rhombohedral Ge$_3$SbO$_4$F$_3$ (space group #146), using the Ge$_3$PO$_4$F$_3$ cell parameters by rev-vdW-DF2 -> calculated smallest valence-to-conduction band gap at the same k-point 2.659 eV
Ca3LaSe4 (space group Cmmm), -0.75% uniaxial strain along [010] by PET-OMAD-S (machine-learned potential) -> cell volume per atom 25.7 Å^3/atom
VMoCr2C2 (space group Pm) by PBEsol -> DOS within ~0.2 eV of E$_F$ 0.716 states/eV per atom, arithmetic mean of the Voigt and Reuss shear moduli 157.4 GPa, modulus of elasticity (Hill average) 399.8 GPa, ν$_H$ 0.270, longitudinal wave speed c$_L$ in a polycrystal 8.285 km/s, polycrystalline transverse sound velocity 4.652 km/s
orthorhombic Sc$_5$AsTe$_4$ (space group #71) by r²SCAN -> cell volume per atom 24.5 Å^3/atom
orthorhombic MgVO$_3$ (space group #63), (010) plane strained biaxially by -1% by MACE-MPA-0 (machine-learned potential) -> cell volume per atom 14.4 Å^3/atom; vs experimental value: unstrained MgVO3 (Cmmm): volume = 13.88 Å³/atom (diffraction)
rhombohedral NaRhSe$_2$ (space group #166) by LDA (remark: without LO-TO splitting) -> highest Γ-point phonon frequency 247 cm-1
tetragonal ordered LiSn$_{0.5}$Ge$_{0.5}$Se$_2$ (space group #121) by AM05 -> lowest q = 0 optical phonon frequency ν$_{opt}$ (minus sign if imaginary) -52.06 cm-1
NaLa2O3H (space group Immm) by r²SCAN -> ρ 6.023 g/cm3, mean NN distance 2.116 Å, cell length a 3.709 Å, b 4.092 Å, c 12.71 Å, avg. NN distance at the Na site (4 neighbors) 1.950 Å